* In2Ga3Al2As7 (R3m): DFT (PBEsol) average volume per atom 24.3 Å³ per atom
* Sn2GeSi (R-3m): DFT (PBEsol) average volume per atom 27.7 Å³ per atom
* Co4IrAl5 (P4/mmm): DFT (PBEsol) average volume per atom 11.7 Å³ per atom
* C20H17N3O3 (P1), at 4 GPa: r²SCAN+D3(BJ) average volume per atom 8.0 Å³ per atom; vs experiment: C20H17N3O3 (P1) at ambient pressure: volume = 10.45 Å³/atom (293 K, diffraction)
* Ga4As3Bi (P-43m): hybrid DFT (HSE06) average volume per atom 24.8 Å³ per atom
* HfNb5WN7 (I4mm): DFT (PBEsol) average volume per atom 10.6 Å³ per atom
* MoP2 (Cmc21), P = 3 GPa: HISS average volume per atom 14.1 Å³ per atom
* Sn2Zr2S7Se (P3m1): r²SCAN+D3(BJ) average volume per atom 23.1 Å³ per atom